Simulation summary

r²SCAN run on VZrSi [P4/nmm] finished: mean atomic volume = 16.3 Å3/atom [experimental value: volume 16.41 Å³/atom (diffraction)]
r²SCAN run on W2Be3Si [Cmcm], (100) surface finished: E_vac − EF = 4.77 eV
r2SCAN+rVV10 run on Ge (germanium) [Cmmm] finished: theoretical density = 5.28 g/cc, cohesive energy of the solid = 3.98 eV/atom, N(EF) = 0.081 per eV per atom [experimental value: Ge (Fd-3m): cohesive energy 376.6 kJ/mol (enthalpy of atomisation); Ge (diamond cubic, Fd-3m): density 5.323 g/cm³ (293 K)]
r²SCAN run on MgSiB2 [P42/mmc], (110) facet finished: surface formation energy = 1.37 J/m^2
GGA-PBEsol run on AlHg2LiO4 [P2/c] finished: calculated E_gap = 1.74 eV
HSE run on InClF2 [Cmcm] finished: calculated min. direct gap = 3.34 eV
r²SCAN run on Cu3RhMg2 [R-3m] finished: mean atomic volume = 14.4 Å3/atom
r²SCAN run on Lu2OF4 [P42/m] finished: mean atomic volume = 13.3 Å3/atom